Calculated properties

Mo2SrSi2C in P4/mmm was studied in r²SCAN, where its lowest zone-center optical phonon frequency (negative if imaginary) equals 139.0 1/cm.

Within PBEsol, ZnCd2MgSe4 in P-42m is found to have a bulk modulus B of 54 GPa.

Within PBEsol, CdCaO2 in Pnma is found to have a hole conductivity effective mass (directional harmonic mean) of 1.419 m0.

BaCaAu2Ag2 in P-3m1 was studied in r2SCAN+D3(BJ), where its D(E) averaged from about 0.2 eV below to about 0.2 eV above E_F equals 0.290 states/eV per atom.

AlYLa2O6 in R-3 was studied in r²SCAN (remark: without LO-TO splitting), where its highest phonon wavenumber at q = 0 (without LO–TO splitting) equals 692 1/cm.

CsLi2VO4 in I-42m was studied in PBEsol, where its E_form equals -2.2 eV per atom.

Zn2Cd2SeTe3 in P-4m2 was studied in HSE06 (remark: without LO-TO splitting), where its highest phonon wavenumber at q = 0 (without LO–TO splitting) equals 194 1/cm.

Within r2SCAN+D3(BJ)-ATM, K3Rb3OTe2 in Fmm2 is found to have an electron effective mass m* of 0.33 m0.

AlNi2Zr2Sb in I-42d was studied in PBEsol, where its volume per atom equals 18 A^3/atom.

LaCu3Al2 in P6/mmm was studied in HSE06, where its volume per atom equals 17 A^3/atom.

Within SevenNet-0 (machine-learned potential), Nb2SrBa3O9 in P-3m1 (-1.5% isotropic strain within the (10-10) plane) is found to have a lowest zone-center optical phonon frequency (negative if imaginary) of -93.37 1/cm.

Al2In2As3Sb in R3m (+1% strain applied along the [1-100] axis) was studied in SG4 (remark: without LO-TO splitting), where its highest phonon wavenumber at q = 0 (without LO–TO splitting) equals 345 1/cm.

wurtzite InN in P63mc was studied in CAM-B3LYP, where its calculated band gap equals 3.5 eV. As measured, it has a band gap of 0.7 eV (wurtzite, 298 K, approximate).

Within PET-MAD-S 1.6 (machine-learned potential), Cu2HgSnSSe3 in Cm is found to have a bulk modulus B of 60 GPa.

3R-InCuO2 was studied in evGW@r2SCAN, where its calculated lowest direct band-gap energy E_dir equals 2.846 eV.

Within EAM (force field), Ni7Co in Fm-3m is found to have a Hill shear modulus of 82.61 GPa, an isotropic Young's modulus in the Voigt–Reuss–Hill (VRH) scheme of 214.9 GPa, an elastic modulus C11 of 241.4 GPa, an elastic modulus C12 of 149.1 GPa, an elastic modulus C44 of 121.9 GPa and an isotropic Poisson ratio (VRH) of 0.301.

Within PBEsol, Zr2CN4 in P-3m1 is found to have a Debye temperature (elastic) of 384.4 K.

Within PBEsol, Au2Zr in I4/mmm is found to have an elastic modulus C13 of 129.2 GPa, an elastic modulus C33 of 292.5 GPa, an elastic modulus C44 of 68.62 GPa and an isotropic Poisson ratio (VRH) of 0.399.

Within TASK, TaOI2 in C2/m is found to have a calculated band gap of 1.5 eV.

Within MACE-MPA-0 (machine-learned potential), WMgCl6 in R-3 is found to have an elastic modulus C44 of 21.30 GPa, an isotropic Poisson ratio (VRH) of 0.156, a longitudinal acoustic velocity (polycrystalline average) of 3.470 km s⁻¹, a polycrystalline shear wave velocity of 2.215 km s⁻¹ and a Debye temperature (elastic) of 250.5 K.

Within HSE06, CuRhMo3Ti3 in R3 is found to have a calculated band gap of 0.0 eV.

Within r2SCAN+D3(BJ), Ca2Sb2O7 in C2/m is found to have a hole conductivity effective mass (directional harmonic mean) of 2.401 m0.

Within vdW-DF-cx, AlGaMgO4 in R3m (same cell size and shape as MgInAlO4) is found to have a calculated band gap of 2.1 eV.

CuNi2Pt3 in P4/mmm was studied in PBEsol, where its elastic modulus C13 equals 200.9 GPa, its elastic modulus C33 equals 291.3 GPa, its elastic modulus C44 equals 123.1 GPa, its max. atomic spin moment m_s equals 0.694 μB, its isotropic Poisson ratio (VRH) equals 0.329 and its longitudinal acoustic velocity (polycrystalline average) equals 4.749 km s⁻¹.

GaZn2CuSr in Imm2 was studied in PET-MAD-S 1.6 (machine-learned potential) (remark: without LO-TO splitting), where its highest phonon wavenumber at q = 0 (without LO–TO splitting) equals 194 1/cm.

Within PET-OMat-S (machine-learned potential), CdHg4Se2Te3 in Imm2 (+0.5% isotropic strain within the (010) plane) is found to have a lowest zone-center optical phonon frequency (negative if imaginary) of 20.87 1/cm.

Within mBEEF, LuAuO2 in P63/mmc is found to have a volume per atom of 16 A^3/atom.

Within TPSS, MoN in P63/mmc (at 4.5 GPa) is found to have a volume per atom of 10 A^3/atom. In the lab, MoN (P63mc) at ambient pressure shows a volume of 10.01 Å³/atom (diffraction).

Cu3Ca2 in P-3m1 was studied in HISS, where its lowest zone-center optical phonon frequency (negative if imaginary) equals 80.04 1/cm.

SnCu3 in I4/mmm was studied in r2SCAN+rVV10 (remark: doubtful), where its avg. Fermi velocity v_F equals 10.43 10⁵ m/s.

AlCuNi2 in P4/mmm was studied in MACE-MPA-0 (machine-learned potential), where its elastic modulus C44 equals 132.2 GPa, its isotropic Poisson ratio (VRH) equals 0.289, its longitudinal acoustic velocity (polycrystalline average) equals 6.175 km s⁻¹, its polycrystalline shear wave velocity equals 3.363 km s⁻¹ and its Debye temperature (elastic) equals 492.5 K.

Within MS0, CdMgSeTe in R3m is found to have an E_form of -0.9 eV per atom.